Calculated properties

InAlP2 (P-4m2), [100] axis strained uniaxially by -1.2%
functional: GW (G0W0@LDA)
calculated smallest direct gap: 2.372 eV
measured: In0.5Al0.5P (zincblende random alloy, F-43m): smallest direct gap = 2.6 eV (film, low-temperature optical absorption)

Al3PAsSb (Imm2)
functional: PBEsol
calculated smallest direct gap: 1.094 eV

wurtzite BeO, (0001) in-plane biaxial strain of -0.5%
functional: GW (G0W0@PBEsol)
calculated smallest direct gap: 10.51 eV
measured: unstrained BeO (P63mc): band gap = 10.6 eV

B3N2As (I-4m2), +0.8% biaxial strain in the (001) plane
functional: PBEsol
calculated smallest direct gap: 0.950 eV